DFT results

When rock-salt InN (in the HfN lattice) is calculated with LDA (remark: without LO-TO splitting), the highest-frequency Γ mode without LO–TO splitting is 390 cm-1. Experiment gives InN (F-43m) a highest zone-centre phonon of 457 cm⁻¹ (film, Raman scattering). We ran rev-vdW-DF2 on Sn3CdO4 in Cm (on the lattice of Sn3GeO4) and found that its hole effective mass (harmonic mean over directions) is 1.206 mₑ. When MoTiN2 in P4/mmm is calculated with PBEsol, the density is 7.434 g cm⁻³, the average nearest-neighbor distance is 2.122 Å, the lattice parameter a is 3.001 Å, the lattice parameter c is 4.261 Å and the average Mo-site bond length (6 nearest neighbors) is 2.125 Å. We ran SevenNet-0 (machine-learned potential) on an atomically thin sheet of Mo1 S1 Se1 and found that its average in-plane Young's modulus of the sheet is 71.15 N/m. When HfPtSe2Te2 in P2/m is calculated with rVV10, the density of states within about 0.2 eV of the Fermi energy is 0.257 states/eV per atom. We ran PET-OMAD-S (machine-learned potential) on B2 N1 P1 in R3m, No. 160 and found that its enthalpy of formation is -0.38 eV atom⁻¹. When cubic SrTiO3 (relaxed from Pm-3m) is calculated with MACE-MPA-0 (machine-learned potential), the volume is 12.3 Å^3/atom. In the lab, it shows a volume of 11.91 Å³/atom (diffraction). When Au2 Ca1 Cd1 in Fm-3m, No. 225 (in the CaPd2Cd lattice) is calculated with PBEsol, the average nearest-neighbor distance is 2.878 Å and the average Au-site bond length (8 nearest neighbors) is 2.878 Å. When M-type YTaO4 is calculated with PW91 (remark: doubtful: it includes the strain energy of another functional's geometry), the relative energy vs. the P-4m2 polymorph is -218.1 meV per atom. When Ru11Ni in P-6m2 is calculated with GFN1-xTB (tight binding) (remark: without LO-TO splitting), the highest-frequency Γ mode without LO–TO splitting is 219 cm-1. We ran rVV10 on B3 Ga1 N2 P2 in Pmm2, No. 25 (at a pressure of 2 GPa) and found that its d_max from P to its first coordination shell is 2.042 Å and its change in cell volume is -5.362 %. When Cr1 N2 Nb1 in R-3m, No. 166 is calculated with PBEsol, the density of states within about 0.2 eV of the Fermi energy is 0.512 states/eV per atom, the average band velocity magnitude at E_F is 4.901 10⁵ m/s, the spin polarisation of the electronic states near the Fermi level is 1.65 % and the highest spin moment of any atom is 1.753 μB.